Calculated properties

Formula & Symmetry & Method & Volume [Å³/atom] & experiment \\
\hline
Sc2O3 & C2/c & DFT-PBE & 12.8 & Sc2O3 (Ia-3): volume = 11.89 Å³/atom (296 K, diffraction) \\